First-principles data

[DFT-PBEsol] MoVN2 (P-6): electrical resistivity at 300 K = 12.1 μΩ cm
[DFT-r2SCAN] NbWZr (Imma, No. 74): electrical resistivity at 300 K = 42.9 μΩ cm
[DFT-PBEsol] CaPd5Si (P4/mmm): electrical resistivity at 300 K = 9.7 μΩ cm
[DFT-PBEsol] CN5Zr6 (P-3m1, No. 164): electrical resistivity at 300 K = 14.7 μΩ cm
[DFT-PBEsol] AgCaYZn (F-43m, No. 216): electrical resistivity at 300 K = 21.3 μΩ cm
[DFT-PBEsol] Ba3La (Pmm2, No. 25), lattice fixed to that of Ba3Sr (remark: doubtful): electrical resistivity at 300 K = 140.5 μΩ cm
[DFT-r2SCAN] AsNbSi (P4/nmm, No. 129), biaxially strained by -3% in the (110) plane: electrical resistivity at 300 K = 32.0 μΩ cm [measured: unstrained AsNbSi (P4/nmm): resistivity = 410 μΩ cm (300 K)]
[DFT-PBEsol] Mg2Rh4GaSi (P4/mmm): electrical resistivity at 300 K = 4.1 μΩ cm
[DFT-r2SCAN] AuCuRhSc (Pmmm, No. 47): electrical resistivity at 300 K = 8.1 μΩ cm
[DFT-r2SCAN] CuRu2Sc3 (P4/mmm, No. 123), lattice fixed to that of Ti3Ru2Cu: electrical resistivity at 300 K = 7.5 μΩ cm
[DFT-PBEsol] TiTa3 (Cmcm) (remark: doubtful): electrical resistivity at 300 K = 47.4 μΩ cm
[DFT-r2SCAN] NbMo (Cmm2): electrical resistivity at 300 K = 7.3 μΩ cm
[DFT-PBEsol] LaCo2B2 (Fddd), on the lattice of YCo2B2: electrical resistivity at 300 K = 27.1 μΩ cm [measured: unstrained LaCo2B2 (I4/mmm): resistivity = 70 μΩ cm (polycrystal, 300 K, DC four-probe)]
[DFT-PBEsol] CRu3Sc (Pm-3m, No. 221): electrical resistivity at 300 K = 17.6 μΩ cm
[DFT-r2SCAN] Al2GaN2P (P3m1, No. 156), [11-20] axis strained uniaxially by -1.5% (remark: doubtful): electrical resistivity at 300 K = 30.1 μΩ cm
[DFT-r2SCAN] CNZr2 (P3m1, No. 156): electrical resistivity at 300 K = 19.3 μΩ cm
[DFT-r2SCAN] Ni2P2Ti (P-3m1, No. 164): electrical resistivity at 300 K = 21.6 μΩ cm
[DFT-PBEsol] Ca2N2PdPt (Pmmm, No. 47) (remark: doubtful): electrical resistivity at 300 K = 5.6 μΩ cm
[DFT-r2SCAN] Cu4W (I4/mmm, No. 139): electrical resistivity at 300 K = 8.0 μΩ cm
[DFT-PBEsol] Au2HfIn (Fm-3m, No. 225): electrical resistivity at 300 K = 19.2 μΩ cm
[DFT-PBEsol] NiRhY (Imma, No. 74): electrical resistivity at 300 K = 27.3 μΩ cm
[DFT-PBEsol] CuLa2Si (Amm2, No. 38) (remark: doubtful): electrical resistivity at 300 K = 158.3 μΩ cm
[DFT-PBEsol] BaPdSn2 (R-3m, No. 166): electrical resistivity at 300 K = 21.8 μΩ cm
[DFT-PBEsol] Al3RuW2 (P6_3/mmc, No. 194): electrical resistivity at 300 K = 37.2 μΩ cm
[DFT-PBEsol] Ag5Ti (P-62m, No. 189): electrical resistivity at 300 K = 23.8 μΩ cm
[DFT-r2SCAN] As2BaCu2 (P4/mmm, No. 123): electrical resistivity at 300 K = 26.5 μΩ cm
[DFT-PBEsol] Al4NiPdY2 (Amm2, No. 38): electrical resistivity at 300 K = 28.1 μΩ cm
[DFT-PBEsol] rhodium aluminide (P2/m, No. 10): electrical resistivity at 300 K = 19.7 μΩ cm
[DFT-r2SCAN] GeNi2Sr (P6_3/mmc, No. 194): electrical resistivity at 300 K = 11.5 μΩ cm
[DFT-r2SCAN] NbPSnW (Imm2, No. 44): electrical resistivity at 300 K = 23.1 μΩ cm
[DFT-PBEsol] CNNb2Zr2 (P2/m, No. 10): electrical resistivity at 300 K = 22.5 μΩ cm
[DFT-PBEsol] Mo2W5 (R-3m, No. 166), lattice fixed to that of Ti2W5: electrical resistivity at 300 K = 5.7 μΩ cm